| Compound | Space group | System | Method | Remark | Result | experiment |
|---|---|---|---|---|---|---|
| RuSbAs(001) surface | P2₁/c | 11.4 Å slab | HISS+SOC | - | theoretical electronic band gap 0.00 eV | - |
| γ-MnO₂(001) surface | C2/m | 15.0 Å slab | r2SCAN+rVV10 | not the ground state | E_surf 1.20 J/m2 | - |
| TbB₁₂(001) surface | Fm-3m | 7.4 Å slab | HSE06 | - | near-Fermi-level density of states (DOS, window half-width ≈ 0.2 eV) 0.176 states/eV per atom; maximum local spin moment 6.054 μ_B | - |
| HoNi2Ge2 | I4/mmm | (100) surface, 4.0 Å film | PBEsol | not the ground state | avg. NN distance rNN 2.378 angstrom; geometric slab thickness excluding atomic radii 2.627 angstrom; shortest nearest-neighbor distance 2.299 angstrom | - |
| ZrNi₂Si₂ | I4/mmm | Pd substituting for Ni, 1-in-10 replacement | r2SCAN+rVV10 | - | near-Fermi-level density of states (DOS, window half-width ≈ 0.4 eV) 0.571 states/eV per atom | - |
| Ba₂Pd₆SnP | R-3m | neutral Pd vacancy defect, 30-atom supercell, elemental reference states | HSE06 | doubtful: it includes the strain energy of another functional's geometry | E_f 1.29 eV | - |
| CdAs2 | I4122 | Ag substituting for As, 1 in 16 | LDA | - | theoretical E_gap (HOMO-LUMO) 0.089 eV | - |
| TiNb | P4/nmm | - | PBEsol | - | theoretical electronic band gap 0.00 eV | - |
| Ba₂CuN₂(100) surface | I4/mmm | 8.0 Å slab | r2SCAN+SOC | - | electron work function 1.72 eV | - |
| Cu₄Si₂SeS₅ | Cm | - | SCAN0 | doubtful: it includes the strain energy of another functional's geometry | alloy formation enthalpy from the Cmc21 parent compounds Cu₂SiS₃ and Cu₂SiSe₃ 0.685 meV atom⁻¹ | - |
| Mg₂WMoO₆ | R3 | Ca substituting for Mg (site 1 of 2), 1-in-8 replacement | r2SCAN | - | spin polarization around the Fermi energy -92.92 %; total magnetization of the cell 8 μ_B; maximum local spin moment 1.772 μ_B | - |
| hexagonal LiO | P63/mmc | - | PBEsol+D3 | - | theoretical widest band gap in the vicinity of the Fermi level 2.068 eV; theoretical E_gap (HOMO-LUMO) 2.068 eV | optical gap = 3.0 eV (powder, 295 K, UV/Vis diffuse reflectance) |
| Pu₂Ir | P31m | Cu substituting for Ir (site 2 of 2), 1-in-9 replacement | PBEsol | - | ΔE_sub 1.53 eV | - |
| LaCoIrGe₂(100) surface | I-4m2 | 4.1 Å slab | HSE06 | - | electron work function 3.99 eV | - |
| W₃SnS₇Se | P3m1 | neutral F at an interstitial site, 36-atom supercell, elemental reference states | r2SCAN+SOC | doubtful: it includes the strain energy of another functional's geometry | E_f 1.03 eV | - |
| WMoRh₂Co₄ | Amm2 | neutral antisite Co on the W sublattice, 32-atom supercell, elemental reference states | r2SCAN+rVV10 | doubtful: it includes the strain energy of another functional's geometry | E_f 0.77 eV | - |